DFT results

Crystal  Symmetry  Case  Method  Remark  Result  observed
Sn3SiO8  Immm, #71  Immm atomic arrangement  HSEsol  -  theoretical bandgap energy 3.2 eV  -
TaV2W3  Cmmm, #65  -  DFT-PBE  doubtful: it includes the strain energy of another functional's geometry  heat of formation 0.0 eV per atom  -
Zn5SSe2Te2  Imm2  -2.4% uniaxial strain along [100]  DFT-PBEsol  -  direction-averaged hole mass mh (harmonic mean) 0.209 m_0; strain energy Es 3.566 meV per atom; σ (uniaxial, tension positive) -1.915 GPa  -
Pb5Ge7  C2, #5  -  DFT (LDA)  doubtful: it includes the strain energy of another functional's geometry  heat of formation 0.2 eV per atom  -
RuIr2NiSi8  Cm, #8  -  PET-OMat-S (machine-learned potential)  -  Hill-averaged shear modulus GH 38.71 GPa; polycrystalline Young's modulus (Hill) 107.8 GPa; Poisson's ratio νH in the Hill approximation 0.393; vL (polycrystal) 5.559 km s⁻¹; polycrystalline transverse sound velocity 2.335 km s⁻¹; θD from the mean sound velocity 318.9 K  -
ZnGeN2  R3m  at 3 GPa  DFT-PBEsol  -  mean atomic volume 11 A^3/atom  ZnGeN2 (Pna21) at ambient pressure: volume 11.40 Å³/atom (diffraction)
CuAu-type InGaP2  -  -  MACE-MPA-0 (machine-learned potential)  -  Hill-averaged shear modulus GH 36.21 GPa; polycrystalline Young's modulus (Hill) 93.49 GPa; elastic modulus C11 126.9 GPa; elastic modulus C12 38.45 GPa; elastic modulus C13 57.80 GPa; elastic modulus C33 108.5 GPa  -
Pd  Fm-3m, #225  -  optB88-vdW  -  bulk modulus B0 170 GPa  bulk modulus 180.8 GPa (298 K, isothermal)